DFT results

Calculations on tetragonal KCeIrO4 [No. 107] with SevenNet-l3i5 (machine-learned potential) yield a lowest optical phonon at the zone centre (negative if imaginary) of -89.45 cm⁻¹.
In experiments on unstrained MoTe2 (P63/mmc), the volume is 24.96 Å³/atom (diffraction). With rev-vdW-DF2, we obtain for 2H-MoTe2 [P63/mmc] (+4.5% biaxial strain in the (0001) plane) a volume of 27.1 Å³ per atom.
Calculations on tetragonal BaRu2Bi2 [No. 139] with r2SCAN meta-GGA yield a calculated band gap of 0.00 eV.
With MEAM (force field), we obtain for rhombohedral Ti4C3 [No. 160] (+1% [0001] uniaxial strain) (remark: doubtful: it relaxed to a cell whose proportions differ from the given one's by over 8%) an energy relative to the unstrained cell of 1.063 meV/atom and a uniaxial stress, positive in tension of 2.851 GPa.